1. As2 Co2 K1 (I4/mmm): AM05 theoretical VBM–CBM gap 0.00 eV [experiment: band gap = 0 eV (a metal, no gap)]
2. FeOCl (iron(III) oxychloride) (P2/c), -0.5% uniaxial strain along [100]: rev-vdW-DF2 (remark: doubtful: the gap is so narrow that the bands may be crossed or inverted) theoretical VBM–CBM gap 0.11 eV [experiment: unstrained FeOCl (Pmmn): band gap = 1.9 eV]
3. Ge2 N4 Si1 (I-42d), -1% biaxial strain in the (001) plane: DFT (r2SCAN) theoretical VBM–CBM gap 3.31 eV
4. ordered Sn₀.₅Ge₀.₅ (P6₃mc), +1.6% uniaxial strain along [11-20]: PW91 theoretical VBM–CBM gap 0.00 eV
5. Ba2 Hg1 O4 Zn1 (P4/mmm), -2% biaxial strain in the (001) plane: HSEsol theoretical VBM–CBM gap 0.31 eV
6. Br1 P1 Ru1 (P-6m2), at 0.5 GPa: DFT (r2SCAN) theoretical VBM–CBM gap 0.00 eV
7. GaAlS3 (Cm): HSE06@PBE theoretical VBM–CBM gap 2.28 eV
8. K2 Nb1 O6 Ta1 (P4/mmm), at 10 GPa: HSE06@PBE theoretical VBM–CBM gap 3.57 eV [experiment: KTa0.5Nb0.5O3 (alloy) at ambient pressure: band gap = 3.6 eV]
9. rock-salt lead monoselenide (Fm-3m): GW (G0W0 from LDA) theoretical VBM–CBM gap 0.43 eV [experiment: band gap = 0.27 eV (powder, diffuse reflectance)]
10. ordered Ba₀.₅Sr₀.₅O (R-3m), -2.4% biaxial strain in the (11-20) plane: DFT-PBEsol theoretical VBM–CBM gap 2.31 eV
11. Ba2 Bi1 O6 Ta1 (P4/mmm): TPSS theoretical VBM–CBM gap 0.00 eV [experiment: Ba2 Bi1 O6 Ta1 (R-3): band gap = 3.2 eV (film, 40 nm, optical absorption)]
12. Ni1 Pt1 (R-3m), +4.5% shear strain between [0001] and [11-20]: DFT-PBE theoretical VBM–CBM gap 0.00 eV [experiment: unstrained Pt0.5Ni0.5 (alloy, disordered fcc, Fm-3m): band gap = 0 eV (a metal, no gap)]
13. luzonite-type In₀.₇₅Ga₀.₂₅As (P-43m), -4.5% uniaxial strain along [110]: PW91 theoretical VBM–CBM gap 0.00 eV [experiment: unstrained In0.75Ga0.25As (alloy, F-43m): band gap = 0.57 eV (12 K, band-to-band photoluminescence peak)]
14. Sb4TeSe (P-3m1): DFT-PBE theoretical VBM–CBM gap 0.00 eV
15. Ba2 O6 Pb1 Ti1 (P4/mmm), at 10 GPa: DFT-PBE (remark: doubtful) theoretical VBM–CBM gap 0.44 eV
16. HT-clinoenstatite magnesium metasilicate: HSE06@PBE theoretical VBM–CBM gap 6.49 eV [experiment: MgSiO3 (enstatite, Pbca): band gap = 8.8 eV (300 K, normal-incidence specular reflectance)]
17. Ga2PSb (P-4m2): PBE+D3(BJ) theoretical VBM–CBM gap 0.17 eV
18. PbTiO₃ (lead(II) titanate) (Amm2), +1% biaxial strain in the (001) plane: GW (G0W0 from PBE) theoretical VBM–CBM gap 4.02 eV
19. Sn3GeO8 (C2/m): PBE0@PBE theoretical VBM–CBM gap 3.03 eV
20. MgCdGe2P4 (I-4), -1.2% biaxial strain in the (001) plane: HSE06@PBE theoretical VBM–CBM gap 2.24 eV
21. FePt (iron platinum) (R-3m), spins alternating (11-20) planes: DFT-PBEsol theoretical VBM–CBM gap 0.00 eV [experiment: FePt (P4/mmm): band gap = 0 eV (metallic, no gap)]
22. ordered CdSe₀.₅Te₀.₅ (P-4m2): GW (G0W0 from PBE) theoretical VBM–CBM gap 1.08 eV
23. LaNbO4 (P-4m2), on the lattice of LuNbO4: r²SCAN0 theoretical VBM–CBM gap 3.44 eV [experiment: unstrained LaNbO4 (monoclinic fergusonite, C2/c): band gap = 4.35 eV (powder, UV-vis diffuse reflectance)]
24. N2 Nb1 Ti1 (P4/mmm): DFT (r2SCAN) theoretical VBM–CBM gap 0.00 eV